Computed values

Ni$_7$Mn in Fm-3m, #225
functional: HSE06
mean atomic volume: 11.3 A^3/atom

Ag$_2$GeTe$_3$ in Cmc2$_1$, #36, biaxially strained by -4.5% in the (100) plane
functional: HSE06
mean atomic volume: 30.1 A^3/atom

AgPbSeF in P4/nmm, -2% biaxial strain in the (001) plane
functional: PBEsol
mean atomic volume: 19.3 A^3/atom

Mn$_2$SrN$_3$ in Cmcm, #63
functional: PBEsol
mean atomic volume: 13.5 A^3/atom

Pb$_2$Sc$_2$Mg in P4/mbm, #127
functional: PBEsol
mean atomic volume: 23.9 A^3/atom

SnAu$_5$Mg in P4/mmm, #123
functional: HSE06
mean atomic volume: 19.5 A^3/atom

CO$_2$ phase I
functional: r²SCAN+rVV10
mean atomic volume: 13.1 A^3/atom
measured: volume = 14.82 Å³/atom (150 K, diffraction)

CdLiLaAs$_2$ in P3m1, #156, biaxially strained by +1.5% in the (0001) plane
functional: PET-OMAD-S (machine-learned potential)
mean atomic volume: 23.7 A^3/atom